Calculations on Hf2FeCo6 (C2/m) with r²SCAN yield a density of states within about 0.4 eV of the Fermi energy of 0.934 states/eV per atom, a spin polarisation near the Fermi level of -54.53 % and a largest atomic spin magnetic moment of 2.561 μ_B.
Calculations on Sc1 Si1 Y1 (I4/mmm) with r2SCAN+D3(BJ) yield a mean atomic volume of 23 Å³ per atom.
Calculations on I incorporated on the Se sublattice in Ag1 Rh2 Se4 (I41/amd) (1 in every 16 substituted) with r2SCAN+SOC (remark: doubtful: it includes the strain energy of another functional's geometry) yield a substitutional energy of 0.2 eV.
With r²SCAN, we obtain for Cd substituting for Ga (site 2 of 3) in InGaN2 (Pm) (1 in 6) a calculated max. energy gap near E_F of 0.349 eV and a calculated occupied-unoccupied gap of 0.000 eV. Measurements on In0.5Ga0.5N (alloy, wurtzite, P63mc) find a band gap of 1.75 eV (film, 295 K, optical absorption).
With vdW-DF2, we obtain for Sc incorporated on the Nb sublattice in Ca1 Ir2 Nb2 (I4/mmm) (1 in every 10 substituted) a substitutional energy of -1.1 eV.
Calculations on a neutral W vacancy (site 2 of 2) in Mo1 Te8 Ti1 W2 (P3m1) (36 atoms per supercell) with HSEsol yield a density of states within about 0.4 eV of the Fermi energy of 0.338 states/eV per atom.
With rev-vdW-DF2, we obtain for Li incorporated on the Pd sublattice (11-fold site) in Ge1 Pd2 (P31m) (1 in every 18 substituted) a density of states within about 0.4 eV of the Fermi energy of 0.208 states/eV per atom.
Calculations on the (010) surface of Cd3 Cl2 O2 (P21/c) (10.1 Å slab) with PBEsol yield a surface energy of 0.6 J/m2.
With PBEsol, we obtain for Sb3 Te2 (R-3m) a density of states within about 0.2 eV of the Fermi energy of 0.604 states/eV per atom, a single-crystal elastic constant C11 of 61.37 GPa, a single-crystal elastic constant C12 of 40.78 GPa, a single-crystal elastic constant C13 of 40.76 GPa, a single-crystal elastic constant C33 of 60.66 GPa and a single-crystal elastic constant C44 of -6.99 GPa.
Calculations on a neutral C interstitial in PtZn7 (Fm-3m) (32-atom cell) with HSE12s yield a density of states within about 0.4 eV of the Fermi energy of 0.234 states/eV per atom.
Calculations on TaNb2Mo3 (P2/m) with PBEsol yield a density of states within about 0.4 eV of the Fermi energy of 0.703 states/eV per atom.
Calculations on Sn substituting for Ge (next to 3 S) in Ge5SSe3Te (R3m) (1 in 20) with BEEF-vdW (remark: doubtful: it includes the strain energy of another functional's geometry) yield a substitutional energy of -0.5 eV.
Calculations on a neutral Ca vacancy (site 3 of 3) in Ca5 Mg1 (P4/mmm) (24 atoms per supercell) with HSE12s yield a density of states within about 0.4 eV of the Fermi energy of 0.899 states/eV per atom.
With HSE06, we obtain for the neutral S self-interstitial in In5 S2 Se1 Te2 (C2/m) (supercell size: 30 atoms, reference: pure elements) (remark: doubtful: it includes the strain energy of another functional's geometry) a defect formation energy of 0.5 eV.
With MACE-MPA-0 (machine-learned potential), we obtain for Au1 W1 (Pm-3m) a ΔE_mix vs. Im-3m W and Im-3m Au of 778.6 meV per atom.
Calculations on the (11-20) surface of Au3 Pt1 (P-6m2) (8.4 Å slab) with r²SCAN yield a surface energy of 1.2 J/m2.
With rMS-RPBEl, we obtain for Co3 Mo1 Si4 (R3) a density of states within about 0.4 eV of the Fermi energy of 0.694 states/eV per atom.
Calculations on the (110) surface of La2NiGa6 (Fm-3m) (9.4 Å film) with SOGGA (remark: doubtful: it includes the strain energy of another functional's geometry) yield a surface energy of 1.3 J/m2.
Calculations on the (110) surface of Bi1 Hf1 Zr1 (I4mm) (13.2 Å slab) with HISS yield a work function φ of 3.9 eV.
Calculations on Cd1 Pb1 S4 Sn2 (P4/mmm) with PBEsol yield a mean atomic volume of 23 Å³ per atom.
With r²SCAN, we obtain for Cu1 Si3 Sr1 (I4mm) a density of states within about 0.4 eV of the Fermi energy of 0.200 states/eV per atom.
Calculations on the (100) surface of La2 Se5 Sn1 (Pbam) (8.1 Å slab) with HISS+SOC yield a calculated direct gap E_g,dir of 1.235 eV.
Calculations on a sheet of Pt2PdSe6 (P-31m) (2 layers) with HSE06+D3(BJ) yield an ionization potential of 5.3 eV.
With PBEsol, we obtain for a sheet of S2 Zr1 a CBM depth below vacuum of 5.3 eV.
Calculations on Si incorporated on the Ge sublattice (next to 2 Ge and 8 Hf) in Ge3 Hf4 Mo1 (C2/c) (1 in every 12 substituted) with HISS yield a density of states within about 0.4 eV of the Fermi energy of 0.335 states/eV per atom.
Calculations on Au incorporated on the Zn sublattice (site 2 of 3) in Ba2 In3 Sn1 Zn4 (P-4m2) (1 in every 16 substituted) with PBEsol yield a substitutional energy of -0.6 eV.
With r2SCAN+D3(BJ), we obtain for In incorporated on the Ti sublattice (3-fold site) in Mo2 S7 Te1 Ti2 (P3m1) (1 in every 8 substituted) a density of states within about 0.4 eV of the Fermi energy of 0.273 states/eV per atom, a spin polarisation near the Fermi level of 5.12 %, a total spin moment per cell of 1.403 μ_B and a largest atomic spin magnetic moment of 0.293 μ_B.
With GAM, we obtain for a neutral W-on-Mo antisite (site 2 of 3) in Ta2W2Mo3P7 (P3m1) (56-atom cell, from the pure elements) (remark: doubtful: it includes the strain energy of another functional's geometry) a defect formation energy of 0.5 eV.
Calculations on the (001) surface of orthorhombic YNiO3 (10.3 Å slab) with PBEsol yield a work function φ of 5.3 eV.
Calculations on TaVCu (Cmmm) with r²SCAN yield a mean atomic volume of 14 Å³ per atom.
Calculations on the (110) surface of Mo1 Ru2 (C2/m) (10.5 Å slab) with PBEsol yield a work function φ of 4.2 eV.
Calculations on a sheet of Hf1 Pt1 S4 (C2/m) (2-layer-thick film) with LDA yield an ionization potential of 5.9 eV.